Simulation summary

formula	symmetry	expt.	functional	K_0 [GPa]
HoVO4	I41/a	bulk modulus 160 GPa (powder, high-pressure XRD in argon)	r2SCAN	164
In8As6Te3	Cm	-	r2SCAN+rVV10	46
Hf6Sc4RbCsN12	#10	-	r2SCAN	173
AlFe3Nb2	#194	-	r2SCAN	164
RuTi2O6	#136	-	r2SCAN+U	244
PbW6Ta13	#123	-	r2SCAN+rVV10	227
BeRb2SiTe2Se2	#15	-	r2SCAN+rVV10	24
TaNbV16N18	P-6m2	-	PBEsol	358
CuMoO4-III	P-1	bulk modulus 68 GPa (γ, powder, third-order Birch-Murnaghan fit, B0' = 3.1, high-pressure XRD)	r2SCAN+U	106
Cd2Si2SbAs3	#5	-	r2SCAN	63
Pt6B	#15	-	r2SCAN	248
Sc2Te3 (scandium(III) telluride)	#70	-	r2SCAN+rVV10	42